PBE0 run on rhombohedral perovskite PrAlO₃ finished: a-axis length = 5.345 Å, unit cell dimension c = 12.964 Å; vs lab value: a = 5.334, c = 12.97 Å
LDA run on orthorhombic LaAu (Pnma, #62) finished: a-axis length = 7.437 Å, unit cell dimension b = 4.740 Å, unit cell dimension c = 5.843 Å; vs lab value: a = 7.605 Å (single crystal, 295 K, single-crystal X-ray diffraction, on the paper's own axes)
rVV10 run on rock-salt BaO finished: a-axis length = 5.577 Å; vs lab value: a = 5.52 Å (sodium chloride structure, 298 K)
PBE run on wurtzite AlN finished: a-axis length = 3.129 Å, unit cell dimension c = 5.017 Å; vs lab value: a = 3.112, c = 4.98 Å
PBEsol run on α-MnMoO₄ (C2/m, #12) finished: a-axis length = 10.370 Å, unit cell dimension b = 9.362 Å, unit cell dimension c = 7.088 Å, β = 107.21 deg; vs lab value: a = 10.469, b = 9.516, c = 7.143 Å (single crystal, single-crystal X-ray diffraction, on the paper's own axes)
B3LYP run on monoclinic ZrSe₃ (P2₁/m, #11) (remark: it relaxed far from the starting structure) finished: a-axis length = 5.599 Å, unit cell dimension b = 3.831 Å, unit cell dimension c = 14.314 Å, β = 93.24 deg; vs lab value: a = 5.411, b = 3.749, c = 9.44 Å (on the paper's own axes)
PBE run on Heusler Co₂TiAl finished: a-axis length = 5.832 Å; vs lab value: a = 5.847 Å
BEEF-vdW run on inverse spinel CoFe₂O₄ (Imma, #74) finished: a-axis length = 5.982 Å, unit cell dimension b = 5.885 Å, unit cell dimension c = 8.463 Å
r2SCANh run on trigonal Cs₃Bi₂I₆Cl₃ (P3̄m1, #164) finished: a-axis length = 8.335 Å, unit cell dimension c = 10.092 Å; vs lab value: a = 8.244, c = 10.034 Å (trigonal layered <111> halide perovskite, 300 K, synchrotron powder XRD refinement)
PBE+U run on alpha-CoI₂ (P3̄m1, #164) finished: a-axis length = 4.087 Å, unit cell dimension c = 7.622 Å; vs lab value: a = 3.96 Å
MS2 run on wurtzite BeO finished: a-axis length = 2.686 Å, unit cell dimension c = 4.365 Å; vs lab value: a = 2.7, c = 4.384 Å (hexagonal)
r2SCAN+rVV10 run on K2S (Fm-3m) finished: a-axis length = 7.358 Å; vs lab value: a = 7.406 Å (anti-fluorite, 298 K)